Calculations on half-Heusler ErNiSb (F4̄3m) with r2SCAN+rVV10 yield a volume of 20.3 Å³ per atom. When ErNiSb (F-43m) is measured, the volume is 20.55 Å³/atom (diffraction).

With PBE, we obtain for SmNi₂Sn₂ (P2₁/m) a volume of 19.9 Å³ per atom.

With r2SCAN, we obtain for RbSrBi (Pnma) a volume of 44.2 Å³ per atom.

With r2SCAN+rVV10, we obtain for K₂Mg₂AsP (P4/nmm) a volume of 25.4 Å³ per atom.